Calculated properties

Experiment gives RbNdS2 (R-3m) a volume of 29.06 Å³/atom (293 K, diffraction). Calculations on RbNdS2 (R-3m) with r²SCAN yield a volume of 29.5 Å³/atom.
Calculations on Ni₂InPb₂Bi₄ (Pmn2₁, No. 31) with r²SCAN yield a shear modulus of 5 GPa and a Young's modulus of 15 GPa.
Calculations on Ga₄Te₃Se (P6₃/mmc, No. 194) with r2SCAN+rVV10 yield a shear modulus of 17 GPa and a Young's modulus of 42 GPa.
With HSE06, we obtain for Ag₆Al₅Si₆BO₂₄ (P1, No. 1) a volume of 12.8 Å³/atom.
Calculations on BeV₂F₁₂ (P2₁, No. 4) with r2SCAN+U+rVV10 yield a barrier to sliding of 1.02 meV/Å² and a barrier to sliding, at the harder gap if there are two of 1.02 meV/Å².
With r²SCAN, we obtain for TiTa₂N₄ (C2/m, No. 12) a net magnetic moment of 0.00 μB/atom.
Calculations on a Ti₂B₃(010) slab (Cmcm, No. 63) with r²SCAN yield a work function of 3.78 eV.
Calculations on Li₂Ba₂SrCaSi₂N₆ (Cc, No. 9) with r²SCAN yield a formation energy of -1.09 eV/atom.
With r²SCAN, we obtain for Ge₃Ir₂Te₃ (R3̄, No. 148) a bulk modulus of 105 GPa.
Calculations on the (0001) facet of Hg (quicksilver) (P6/mmm, No. 191) with r²SCAN yield a surface energy of 0.28 J/m2.
Calculations on La₁₅AgCu₁₆O₄₈ (Cm, No. 8) with r2SCAN+U yield a formation energy of -2.12 eV/atom.
With r2SCAN+U, we obtain for Tl2Mo3O12 (R-3) a bulk modulus of 15 GPa.
With HSE06, as a correction to r2SCAN+rVV10, we obtain for the (0001) surface of AlVO4 (R-3) an ionisation energy by HSE06 of 10.08 eV and an electron affinity by HSE06 of 5.55 eV.
Calculations on Zr3Ru4Al12 (P63/mmc) with r²SCAN yield a volume of 15.8 Å³/atom.
With r2SCAN+rVV10, we obtain for Cd2TeSe (I-42d) a formation energy of -0.62 eV/atom.
With r²SCAN, we obtain for GdBiO₃ (P2₁/m, No. 11) a bulk modulus of 70 GPa.